First-principles data

Ca2TiO4 in I4/mmm | DFT (PBEsol) | V/N 12.2 Å³ per atom
Hg3SeTe2 in #119 | DFT (PBEsol) | V/N 32.6 Å³ per atom
FrYO2 in #194 | DFT (LDA) | V/N 18.1 Å³ per atom
MgAg2SiSe4 in #121, -3% axial strain in the [001] direction | TM | V/N 24.6 Å³ per atom
Fe3Ni3Zn2C2 in #69 | r2SCAN+rVV10 | V/N 10.7 Å³ per atom
CaLaAgTe3 in #11 | DFT (r2SCAN) | V/N 31.8 Å³ per atom
LaCuPb in P63mc | DFT (PBEsol) | V/N 24.4 Å³ per atom
RuRh2Pt in #119, +0.5% axial strain in the [001] direction | r2SCAN+rVV10 | V/N 14.0 Å³ per atom
Rb2TeBr4I2 in I4/m | SCAN | V/N 38.4 Å³ per atom
Ge3S5Se in Cm | rVV10 | V/N 21.0 Å³ per atom
LaInO3 in #194, -2% axial strain in the [11-20] direction | DFT (LDA) | V/N 15.0 Å³ per atom [experimental value: unstrained LaInO3 (Pnma): volume 13.97 Å³/atom (295 K, diffraction)]
Mg2SeTe in #166, pressurized to 2 GPa | DFT (PBEsol) | V/N 22.2 Å³ per atom
Ge2TeSe4S2 in #5, -3% axial strain in the [010] direction | DFT (LDA) | V/N 22.1 Å³ per atom
MgTa3B8 in #191 | HISS+SOC | V/N 9.1 Å³ per atom
Al3BP4 in #115 | DFT (PBEsol) | V/N 18.0 Å³ per atom
rhombohedral Sb in #166, -1% (11-20) biaxial strain | DFT (r2SCAN) | V/N 31.1 Å³ per atom [experimental value: unstrained Sb (R-3m): volume 29.96 Å³/atom (4 K, diffraction)]
NaAgBr2 in R-3m | PBEsol+D3(BJ) | V/N 23.2 Å³ per atom
K2AcScSe4 in #10 | DFT (r2SCAN) | V/N 30.6 Å³ per atom
NaBeP in P63/mmc | PET-MAD-S 1.6+D3(BJ) (machine-learned potential) | V/N 16.4 Å³ per atom
Ca6HfSe2S6 in #225 | TPSS | V/N 25.1 Å³ per atom
Sn3SSe5 in P3m1 | optPBE-vdW | V/N 27.2 Å³ per atom
La4Ti3O12 in #148, +1.5% (0001) biaxial strain | PET-OMAD-S (machine-learned potential) (remark: doubtful: the cells may differ in a second way, such as a distortion that only some of them made, so their differences needn't come from the stated change) | V/N 12.6 Å³ per atom [experimental value: unstrained La4Ti3O12 (R-3): volume 12.33 Å³/atom (diffraction)]
Na4SSe in #123 | PET-MAD-S 1.6 (machine-learned potential) | V/N 24.4 Å³ per atom
FeIr3Al2 in #164 | DFT (r2SCAN) | V/N 13.5 Å³ per atom